Simulation summary

TiS3 (space group Cmcm) was studied in rVV10, where its V/N equals 19.3 Å³/atom. Experimentally, TiS3 (P21/m) has a volume of 18.12 Å³/atom (293 K, diffraction). In2N6Sc3Y (space group P3m1, #156) was studied in r²SCAN, where its E_form equals -1.37 eV per atom. Al4As3InP2 (space group R3m, #160) was studied in GGA-PBEsol, where its electron effective mass equals 0.33 m₀. Within r²SCAN, Cu3NbSeTe3 (space group R3m, #160) (remark: without LO-TO splitting) is found to have a highest-frequency Γ mode without LO–TO splitting of 300 1/cm. Within HSE, O8SnSrV2 (space group P-3m1, #164) (-4.5% (11-20) biaxial strain, out-of-plane dimension fixed) is found to have a calculated minimum vertical band gap of 5.133 eV. Ga3P2Sb (space group Cm, #8) was studied in HSE, where its calculated minimum vertical band gap equals 0.627 eV. Experimentally, Ga3P2Sb (alloy, F-43m) has a band gap of 1.7 eV (film, spectroscopic ellipsometry). Au2CdSn (space group Pm, #6) was studied in GGA-PBEsol, where its lowest Γ-point phonon frequency excluding acoustic modes (imaginary reported as negative) equals 39.63 1/cm. Within r²SCAN, Ag2GaAlO4 (space group P-6m2) is found to have an electron effective mass of 0.47 m₀. Within r2SCAN+rVV10, SrCa3Ag (space group Pm-3m) (remark: doubtful) is found to have an electronic density of states near the Fermi level (within about 0.2 eV) of 1.074 states/eV per atom. AsBa4Cl5 (space group Immm, #71) was studied in PET-OMat-S (machine-learned potential), where its E_form equals -2.34 eV per atom. Within r²SCAN, PdRh2Zr (space group P4/mmm, #123) (lattice fixed to that of TiRh2Pd) is found to have a basal-plane ρe-ph at 300 K of 10.09 micro-ohm cm, a c-axis ρe-ph at 300 K of 10.20 micro-ohm cm, an electron-phonon mass enhancement parameter λ of 0.297 and an electron mean free path (EMFP) at 300 K of 8.973 nm. Within r2SCAN+SOC, W2IrCu (space group Fmmm) is found to have a V/N of 14.4 Å³/atom. Be2Cd2STe3 (space group P-4m2) (on the lattice of Be2Zn2STe3) was studied in DD-RSH-CAM, where its calculated minimum vertical band gap equals 2.067 eV. In4PAs3 (space group C2/m) was studied in AM05, where its electronic density of states near the Fermi level (within about 0.4 eV) equals 0.498 states/eV per atom. Al2S4Te (space group C2/m, #12) was studied in rev-vdW-DF2, where its hole eff. mass (directional harmonic avg.) equals 0.893 m₀. Within PET-OMat-S (machine-learned potential), Al2ScZn (space group F-43m, #216) is found to have a lowest Γ-point phonon frequency excluding acoustic modes (imaginary reported as negative) of 149.8 1/cm.